| Formula | Space group | Method | Volume [Å³/atom] | experiment |
|---|---|---|---|---|
| Rb2CO3 | P21/c | PET-OMat (a learned potential that was trained on PBE), at its own relaxed structure and not DFT's | 19.3 | volume = 17.97 Å³/atom (diffraction) |